{"formula": "W2SSe3", "sg": "No. 156", "case": "neutral S antisite on the Se site (site 2 of 3), 24 atoms/cell", "xc": "rev-vdW-DF2", "average outward movement of the atoms coordinating the defect site [Å]": -0.023, "max. displacement of host atoms [Å]": 0.023}
{"formula": "zinc-blende InSb", "sg": "F-43m", "xc": "PBEsol", "cell volume per atom [Å3/atom]": 34.5, "experiment": "volume = 34.12 Å³/atom (diffraction)"}
{"formula": "(10-10) NiAs-type SnCu surface", "case": "t_film = 10.7 Å", "xc": "LDA", "electron work function [eV]": 4.65}
{"formula": "HfTiSi2", "sg": "P21/m", "case": "(010) surface, 7.4 Å film", "xc": "PBEsol", "electron work function [eV]": 3.83}
{"formula": "InTe", "sg": "No. 194", "case": "atomically thin sheet, number of layers: 1", "xc": "PBE+D3", "VBM depth below vacuum [eV]": 5.42}
{"formula": "HfZr2TiSi4", "sg": "No. 6", "case": "Nb atom occupying a Zr lattice site (site 4 of 4), doped with 12.5% niobium", "xc": "r²SCAN", "a [Å]": 6.825, "unit cell dimension b [Å]": 3.742, "lattice parameter c [Å]": 10.41, "average bond length at the dopant site (7 nearest neighbors) [Å]": 2.728, "ΔV/V (per-atom volumes) [%]": -0.983}
{"formula": "YScInN3", "sg": "P3m1", "case": "Pb substituting for Y, 1 in 4", "xc": "PBEsol", "theoretical occupied-unoccupied gap [eV]": 0.000}
{"formula": "(010) FeNiB2 surface", "sg": "No. 11", "case": "t_film = 7.5 Å", "xc": "PBE", "remark": "doubtful", "electron affinity (EA) [eV]": 5.26}
{"formula": "(010) BaZn2As2 surface", "sg": "No. 62", "case": "t_film = 8.4 Å", "xc": "revPBE+D3(BJ)", "VBM depth below vacuum [eV]": 3.63}
{"formula": "(010) SnGeSi4 surface", "sg": "No. 8", "case": "film thickness: 8.0 Å, termination: H", "xc": "PET-OMAD-S (machine-learned potential)", "E_surf with the bulk solid and H2 molecules as reference states [J/m²]": 0.188}
{"formula": "(11-20) InAu2Bi surface", "sg": "No. 187", "case": "t_film = 4.4 Å", "xc": "PBEsol", "theoretical electronic band gap [eV]": 0.00}
{"formula": "GdCo2Ni3", "sg": "Cmmm", "xc": "PBEsol", "remark": "not the ground state", "mean interatomic distance between nickel and its 6 nearest neighbouring atoms [Å]": 2.420}
{"formula": "Hf2ZrSe4Te2", "sg": "No. 12", "case": "atomically thin sheet, thickness of 2 layers", "xc": "PBE+D3(BJ)", "cleaving energy [J/m²]": 0.46}
{"formula": "(11-20) CoAl2 surface", "sg": "No. 164", "case": "t_film = 6.9 Å", "xc": "PBEsol", "DOS near E_F (about ±0.2 eV) [states/eV per atom]": 0.804, "near-E_F spin polarization [%]": -37.04, "largest local spin magnetic moment μ_spin [μB]": 1.182}
{"formula": "Au5CuSn6", "sg": "P-3m1", "xc": "PET-OMAD-S (machine-learned potential)", "elastic tensor component C44 [GPa]": 28.99}
{"formula": "(10-10) Sn3PtTe8 surface", "sg": "No. 164", "case": "t_film = 3.7 Å", "xc": "PBEsol", "theoretical electronic band gap [eV]": 0.00}
{"formula": "Ta2O5", "sg": "No. 65", "xc": "PBE0@PBE", "theoretical width of the largest electronic gap close to E_F [eV]": 4.609, "theoretical occupied-unoccupied gap [eV]": 4.609, "experiment": "Ta2O5 (Amm2): band gap = 4.0 eV (powder, diffuse reflectance)"}
{"formula": "Zr2Sn2S7Se", "sg": "No. 156", "xc": "PET-OMat-S+D3(BJ) (machine-learned potential)", "E_form [eV/atom]": -1.07}
{"formula": "(100) NbAs surface", "sg": "No. 109", "case": "t_film = 5.2 Å", "xc": "PBEsol", "mean nearest-neighbour distance [Å]": 2.550, "film thickness t from the outermost nuclear positions [Å]": 3.651, "closest atom–atom distance [Å]": 2.447}
{"formula": "α-SnO", "case": "atomically thin sheet, thickness of 3 layers", "xc": "vdW-DF-cx", "cleaving energy [J/m²]": 0.55}
{"formula": "CdSe", "sg": "Fm-3m", "xc": "PBE", "cell volume per atom [Å3/atom]": 23.7, "experiment": "CdSe (P63mc): volume = 28.05 Å³/atom (diffraction)"}
{"formula": "TaWS3Se", "sg": "No. 156", "case": "Nb atom occupying a Ta lattice site, 1 out of 4", "xc": "PBE+D3(BJ)", "DOS near E_F (about ±0.4 eV) [states/eV per atom]": 0.350}
{"formula": "InGaY2N4", "sg": "No. 111", "case": "neutral In vacancy, 32 atoms/cell", "xc": "PBE", "average outward movement of the atoms coordinating the defect site [Å]": 0.318, "max. displacement of host atoms [Å]": 0.349}
{"formula": "SnSb2Te4", "sg": "No. 166", "xc": "rev-vdW-DF2", "cell volume per atom [Å3/atom]": 32.6, "experiment": "volume = 31.94 Å³/atom (diffraction)"}
{"formula": "ZrTi3Te4P2", "case": "neutral P vacancy (next to 4 Ti and 2 Zr) in a sheet, 20 atoms/cell", "xc": "PBEsol", "DOS near E_F (about ±0.4 eV) [states/eV per atom]": 0.538}
{"formula": "(11-20) AlNbN2 surface", "sg": "No. 166", "case": "t_film = 8.6 Å", "xc": "LDA", "specific surface energy [J/m²]": 3.09}
{"formula": "corundum-type Ga2O3", "case": "neutral O vacancy, 40 atoms/cell", "xc": "BLYP+D3", "theoretical width of the largest electronic gap close to E_F [eV]": 2.276, "theoretical occupied-unoccupied gap [eV]": 2.276, "experiment": "undoped Ga2O3 (α, corundum, R-3c): band gap = 5.1 eV"}
{"formula": "GeTe", "sg": "No. 72", "xc": "rev-vdW-DF2", "cell volume per atom [Å3/atom]": 35.8, "experiment": "GeTe (Fm-3m): volume = 27.27 Å³/atom (diffraction)"}
{"formula": "(100) TiTaCo2Si2 surface", "sg": "No. 31", "case": "t_film = 3.6 Å", "xc": "PBE", "DOS near E_F (about ±0.2 eV) [states/eV per atom]": 0.940}
{"formula": "In8Se4TeS3", "case": "atomically thin sheet", "xc": "HSE06", "remark": "doubtful: it includes the strain energy of another functional's geometry", "enthalpy of mixing from the two-dimensional end members In2SeS and In2SeTe of the same structure type [meV/atom]": -3.362}
{"formula": "(001) AlPO4 surface", "sg": "No. 4", "case": "t_film = 9.0 Å", "xc": "PBE+D3(BJ)", "theoretical E_g^dir [eV]": 3.797}
{"formula": "α-Ge3N4", "case": "neutral Ge vacancy (site 1 of 2), 28 atoms/cell", "xc": "LDA", "net μ_spin per cell [μB]": 3.988, "largest local spin magnetic moment μ_spin [μB]": 0.699}